Within revPBE, EuLiPSe4 (space group Ama2) is found to have a volume of 29.9 Å3/atom.
Within revPBE+D3, B33 NiZr is found to have a volume of 16.0 Å3/atom. Experimentally, it has a volume of 16.65 Å³/atom (diffraction).
Within PBE0, CsInTe2 (space group C2/c) is found to have a volume of 44.5 Å3/atom. Experiment gives it a volume of 42.56 Å³/atom (293 K, diffraction).
Within vdW-DF2, V2C (space group Pbcn) is found to have a volume of 11.5 Å3/atom. In experiments on V2C (Pbcn), the volume is 10.99 Å³/atom (diffraction).
S4Sc2Zn thiospinel was studied in B3LYP, where its volume equals 21.4 Å3/atom.
Within r2SCAN+rVV10, defect chalcopyrite HgIn2Te4 (space group I-4) is found to have a volume of 35.1 Å3/atom. In the lab, HgIn2Te4 (I-4) shows a volume of 33.81 Å³/atom (diffraction).
tetragonal AuCsI3 perovskite was studied in r2SCANh, where its volume equals 43.0 Å3/atom. In the lab, AuCsI3 (I4/mmm) shows a volume of 41.49 Å³/atom (297 K, diffraction).
tetragonal CdP2 was studied in B3LYP, where its volume equals 24.5 Å3/atom. Experiment gives it a volume of 23.04 Å³/atom (diffraction).